First-principles data

Q: What does r2SCAN give for a substitutional germanium impurity at the tin site (Ge_Sn) (site 1 of 4) in tetragonal Sn₅Mg₃O₈ (P4mm, tetragonal) (1 of 10 replaced)?
A: The calculated widest gap near the Fermi level is 1.362 eV and the calculated gap between filled and empty levels is 1.362 eV.

Q: What does GW (G0W0@r²SCAN) give for trigonal Zn₄SSe₃ (P3m1, trigonal)?
A: The calculated widest gap near the Fermi level is 2.683 eV and the calculated gap between filled and empty levels is 2.683 eV.

Q: What does HSE06 give for Mn substituting for Ca in CaAl2O4 (P21/m) (1 in 4)?
A: The calculated widest gap near the Fermi level is 6.001 eV, the calculated gap between filled and empty levels is 6.001 eV, the net spin moment of the cell is 5 μB and the largest spin moment on one atom is 4.499 μB.

Task: estimate the HSE06 result for orthorhombic InScY₂N₄ (Pmm2, orthorhombic).
Answer: calculated widest gap near the Fermi level 1.835 eV and calculated gap between filled and empty levels 1.835 eV

Q: What does TASK give for a substitutional iron impurity at the selenium site (Fe_Se) (site 1 of 2) in γ-indium monoselenide (R3m, rhombohedral) (1 of 14 replaced)?
A: The calculated widest gap near the Fermi level is 0.727 eV and the calculated gap between filled and empty levels is 0.000 eV.
When undoped InSe (rhombohedral, R3m) is measured, the band gap is 1.32 eV (indirect).

Q: What does B1WC give for a substitutional copper impurity at the germanium site (Cu_Ge) in ilmenite-type zinc metagermanate (R-3, rhombohedral) (1 of 8 replaced)?
A: The calculated widest gap near the Fermi level is 1.767 eV, the calculated gap between filled and empty levels is 0.000 eV, the net spin moment of the cell is 1 μB and the largest spin moment on one atom is 0.603 μB.

Task: estimate the GW (G0W0@HSE06) result for a substitutional phosphorus impurity at the arsenic site (P_As) in monoclinic CuTl₂AsO₄ (P2₁, monoclinic) (1 of 4 replaced).
Answer: calculated widest gap near the Fermi level 3.458 eV and calculated gap between filled and empty levels 3.458 eV

Task: estimate the r2SCAN result for a neutral gallium-on-antimony antisite (Ga_Sb) (site 5 of 6) in monoclinic AlGa₄InSb₆ (Pm, monoclinic) (24 atoms/cell).
Answer: calculated widest gap near the Fermi level 0.298 eV and calculated gap between filled and empty levels 0.000 eV

Task: estimate the r²SCAN+rVV10 result for triclinic Nb₂Li₆PO₆ (P1, triclinic) (dopants close together) (remark: doubtful).
Answer: calculated widest gap near the Fermi level 1.072 eV

Q: What does RS-DDH give for a substitutional indium impurity at the magnesium site (In_Mg) in orthorhombic Zn₃MgS₄ (Pmm2, orthorhombic) (1 of 4 replaced) (remark: doubtful: the moment doesn't fit the electron count, so bands are partly filled on this k-mesh)?
A: The calculated widest gap near the Fermi level is 2.401 eV, the calculated gap between filled and empty levels is 0.000 eV, the net spin moment of the cell is 0.750 μB and the largest spin moment on one atom is 0.236 μB.
In experiments on Zn0.75Mg0.25S (alloy, P63mc), the band gap is 3.95 eV (film, 300 K, optical transmission).

Task: estimate the r²SCAN+D3(BJ) result for a substitutional aluminum impurity at the cadmium site (Al_Cd) (site 4 of 5) in monoclinic HgCd₇S₇Se (Cm, monoclinic) (1 of 14 replaced).
Answer: calculated widest gap near the Fermi level 1.144 eV and calculated gap between filled and empty levels 0.000 eV

Q: What does HISS+SOC give for a neutral tin vacancy defect (v_Sn) (next to 4 S and 2 Se) in monoclinic Sn₄S₃Se₄Te (Pm, monoclinic) (24 atoms/cell)?
A: The calculated widest gap near the Fermi level is 0.675 eV and the calculated gap between filled and empty levels is 0.675 eV.